Simulation summary

Task: estimate the PET-OMat-S (machine-learned potential) result for GeZrCSn (space group P3m1) (remark: doubtful: it includes the strain energy of another functional's geometry).
Answer: enthalpy of formation 0.37 eV per atom

Task: estimate the PW91 result for HfTi2Ta3N6 (space group Pmm2) (+1.5% uniaxial strain parallel to [001]).
Answer: DOS within ~0.4 eV of EF 0.421 states/eV per atom

Task: estimate the PET-OMat-S (machine-learned potential) result for MnCrP2 (space group P-3m1).
Answer: volume per atom 12.5 Å3/atom

Q: What does DFT (PBE) give for W3Mo5N8 (space group P3m1)?
A: The unit cell dimension a is 5.746 Å, the lattice parameter c is 5.693 Å, the theoretical density is 11.66 g/cm³, the mean nearest-neighbour distance is 2.160 Å, the minimum first-shell coordination distance d_min of N is 2.144 Å and the distance from N to its farthest first-shell neighbor is 2.250 Å.

Task: estimate the PET-OMat-S (machine-learned potential) result for NiAl (space group R-3m) (+0.8% biaxial strain in the (0001) plane) (remark: without LO-TO splitting).
Answer: highest phonon wavenumber at q = 0 (without LO–TO splitting) 336 cm⁻¹

Q: What does PET-OMat-S (machine-learned potential) give for WMo6CrN8 (space group Pm)?
A: The lowest optical phonon frequency at Γ (imaginary shown as negative) is 88.57 cm⁻¹.

Q: What does DFT (PBEsol) give for LiVF4 (space group I41/a) (spins ferromagnetic)?
A: The enthalpy of formation is -2.81 eV per atom.

Task: estimate the HSE06@PBE result for Sn6SiO8 (space group P63mc) (+1% axial strain along [0001] at fixed cross-section).
Answer: calculated band gap 2.60 eV

Task: estimate the DFT-LDA result for LuAlO3 (space group R-3).
Answer: volume per atom 10.6 Å3/atom

Task: estimate the SevenNet-l3i5 (machine-learned potential) result for Sr2HfTiN4 (space group C2/m).
Answer: enthalpy of formation -1.28 eV per atom

Task: estimate the DFT (PBEsol) result for LiC (space group Immm).
Answer: directionally averaged hole effective mass (harmonic mean) 1.795 mₑ

Task: estimate the PET-MAD-S 1.6 (machine-learned potential) result for ordered Sc0.125Ga0.25Al0.625N (space group P-42m).
Answer: enthalpy of formation -1.39 eV per atom

Q: What does LDA (VWN) give for CdZnSnO4 (space group Imma)?
A: The calculated band gap is 0.42 eV.

Q: What does DFT-LDA give for 3C-SiC (space group F-43m) (remark: doubtful: it includes the strain energy of another functional's geometry)?
A: The E − E(R3m) is -0.21 meV atom⁻¹.

Q: What does HSE06 hybrid DFT give for Ge3As4 (space group Fd-3m)?
A: The calculated band gap is 0.00 eV.

Q: What does PET-MAD-S 1.6 (machine-learned potential) give for cassiterite (tin(IV) oxide) (+1% isotropic strain within the (001) plane)?
A: The volume per atom is 12.2 Å3/atom.
Experiment gives unstrained SnO2 (P42/mnm) a volume of 11.92 Å³/atom (diffraction).

Q: What does DFT-LDA give for Cs2BaPbI6 (space group P4/mmm) (remark: doubtful: it includes the strain energy of another functional's geometry)?
A: The enthalpy of formation is -1.55 eV per atom.

Task: estimate the DFT-LDA result for TiRu3O8 (space group C2/m).
Answer: DOS within ~0.4 eV of EF 0.698 states/eV per atom

Task: estimate the DFT (PBE) result for NbW3S8 (space group Pmm2) (at 8 GPa).
Answer: DOS within ~0.4 eV of EF 0.222 states/eV per atom

Q: What does PBE+D3(BJ) give for ordered Ga0.5Al0.5P (space group P3m1) (keeping the GaAlAs2 lattice) (remark: without LO-TO splitting)?
A: The highest phonon wavenumber at q = 0 (without LO–TO splitting) is 384 cm⁻¹.

Task: estimate the rSCAN result for Si5C3 (space group Pm) (+1% uniaxial strain along [100]).
Answer: calculated band gap 0.00 eV

Task: estimate the GFN1-xTB (tight binding) result for a sheet of Mo2SeS3 (-0.8% uniaxial strain along a shortest lattice vector).
Answer: directionally averaged hole effective mass (harmonic mean) 1.401 mₑ, E(ε) − E(0) 0.498 meV atom⁻¹ and uniaxial stress (tension positive) -0.645 N/m

Task: estimate the r2SCAN meta-GGA result for Pb3NiRhO6 (space group R-3c).
Answer: magnetization M 0.09 Bohr magnetons per atom

Task: estimate the DFT (PBEsol) result for As2CoNiO6 (space group P4mm).
Answer: DOS within ~0.2 eV of EF 0.431 states/eV per atom, near-EF spin polarization -37.78 % and maximum local spin moment 0.571 μ_B